With r2SCAN, we obtain for a Ta-on-Sb substitution (Ta_Sb) in Cu3SbSe4 in I-42m (1 out of 4) a lattice constant a of 5.650 Å, a lattice constant c of 11.24 Å, a mean distance from the doped site to its 4 nearest neighbours of 2.437 Å and a change in volume per atom of -0.961 %.
Calculations on Sr2AgPd3Al4 in P-4m2 with PBEsol yield a volume of 20.1 Å³ per atom.
Calculations on the (110) surface of TiV2Ir in Ama2 (7.8-Å-thick slab) with vdW-DF-C09 yield a work function of 3.65 eV.
Calculations on the (100) surface of ZrNi5B2 in Immm (8.4-Å-thick slab) with HSE03 yield a work function of 4.37 eV.
With r2SCAN, we obtain for LaY3Po4 in Pm-3m a density of 7.776 g/cm³, a mean distance to the nearest neighbour of 3.212 Å, a lattice constant a of 6.424 Å, a mean distance from La to its 6 nearest neighbours of 3.212 Å and a mean distance from Y to its 6 nearest neighbours of 3.212 Å.
With r2SCAN, we obtain for HfMnO4 in P2/c (remark: not the ground state) a largest spin moment on one atom of 2.574 μB.
With PET-MAD-S 1.6 (machine-learned potential), we obtain for a neutral Te antisite on the Sc site (Te_Sc) in ScTe in P4/nmm (32-atom simulation cell, Sc-rich chemical potentials) a formation energy of 4.08 eV.
Calculations on a Se-on-S substitution (Se_S) (site 4 of 4) in TaS4 in C2/c (1 out of 32) with r2SCAN+D3(BJ)-ATM yield a substitution energy of 0.28 eV.
With optB88-vdW, we obtain for Cd2ZnSeTe2 in I-4m2 a calculated band gap of 0.44 eV.
With PBE0, we obtain for a neutral B antisite on the Al site (B_Al) in AlBNP in Pmc21 (cell size N_atoms = 64) a calculated widest gap near the Fermi level of 2.375 eV and a calculated gap between filled and empty levels of 2.375 eV.
With TM, we obtain for the (11-20) surface of HgSbAs in R3m (5.8-Å-thick slab) (remark: doubtful: so small a gap may close between the k-points) a calculated band gap of 0.07 eV.
With LDA, we obtain for the (11-20) surface of HgZn2Te3 in P3m1 (6.6-Å-thick slab) an ionization energy of 5.38 eV.
Calculations on a Sn-on-vanadium substitution (Sn_V) in Ca3V2O8 in C2/m (1 out of 8) with mTASK yield a net spin moment of the cell of 1 μB and a largest spin moment on one atom of 0.775 μB.
Calculations on LaRuSn3 in I4mm with optPBE-vdW yield a density of states within about 0.2 eV of the Fermi level of 0.442 states/eV per atom.
Calculations on the (100) surface of NaLiZnO2 in C2/m (15.8-Å-thick slab) with LDA yield an electron affinity of 2.51 eV.
Calculations on HfTeSe4 in P2/m with r2SCAN+D3(BJ) yield a calculated band gap of 0.96 eV.
With r2SCAN, we obtain for an Ag-on-Ti substitution (Ag_Ti) in TiMo4 in R-3m (1 out of 7) a density of states within about 0.4 eV of the Fermi level of 0.627 states/eV per atom.
Calculations on MnBiS2Br in C2/m with HSE06 (remark: not the ground state) yield a shortest distance between two atoms of 2.547 Å.
Calculations on ordered Cd0.75Hg0.25S in P-4m2 with r2SCAN0 yield a calculated widest gap near the Fermi level of 2.509 eV and a calculated gap between filled and empty levels of 2.509 eV.
Calculations on a Bi-on-Se substitution (Bi_Se) (3-fold site) in ScSe5 in Cmcm (1 out of 30) with r2SCAN+D3(BJ) (remark: doubtful) yield a density of states within about 0.4 eV of the Fermi level of 0.185 states/eV per atom.
Calculations on a neutral Na vacancy (V_Na) in KNa2NiO2 in I4/mmm (cell size N_atoms = 30) with PBEsol yield a density of states within about 0.4 eV of the Fermi level of 0.458 states/eV per atom, a spin polarisation near the Fermi level of -99.02 %, a net spin moment of the cell of 6 μB and a largest spin moment on one atom of 0.837 μB.
With PET-MAD-S 1.6 (machine-learned potential), we obtain for a Ge-on-In substitution (Ge_In) (next to 6 Pd) in Y2PtPd3In2 in P3m1 (1 out of 8) a substitution energy of 0.02 eV.
Calculations on a Pt-on-Cu substitution (Pt_Cu) in YbPdCu4 in F-43m (1 out of 16) with r2SCAN yield a lattice constant a of 7.022 Å, a mean distance from the doped site to its 6 nearest neighbours of 2.544 Å and a change in volume per atom of 1.413 %.
With HSE06, we obtain for the (100) surface of Ag4TeO5 in I4/m (12.4 Å film) (remark: doubtful: it includes the strain energy of another functional's geometry) a surface energy of 0.98 J/m².
Calculations on YPtZnAl2 in I4mm with PBEsol yield a formation energy of -0.77 eV per atom.
Calculations on an ultrathin sheet of CuSO4 in P21/m (1-layer) with r2SCAN+D4 (remark: not the ground state) yield a magnetic moment of 0.17 μB per atom.
With PBEsol, we obtain for the (010) surface of Mg2YAu in Cmcm (15.2 Å film) a surface energy of 1.04 J/m².
With SOGGA, we obtain for a neutral As interstitial in Ga8As7Sb in P3m1 (48-atom cell, from the pure elements) (remark: doubtful: it includes the strain energy of another functional's geometry) a formation energy of 2.37 eV.
With BEEF-vdW, we obtain for MnCoPd2Ni8 in P-1 a density of states within about 0.4 eV of the Fermi level of 1.262 states/eV per atom, a spin polarisation near the Fermi level of -55.81 % and a largest spin moment on one atom of 3.385 μB.
With LDA, we obtain for BaMnPF in P4/nmm a density of states within about 0.2 eV of the Fermi level of 0.693 states/eV per atom, a spin polarisation near the Fermi level of 6.91 % and a largest spin moment on one atom of 3.590 μB.
With r2SCAN+SOC, we obtain for TaAu5 in P4/mmm a density of states within about 0.4 eV of the Fermi level of 0.427 states/eV per atom.
Calculations on CsAsF4 in C2 with PET-MAD-S 1.6 (machine-learned potential) yield a volume of 21.3 Å³ per atom. Experiment gives CsAsF4 (P21) a volume of 21.10 Å³/atom (diffraction).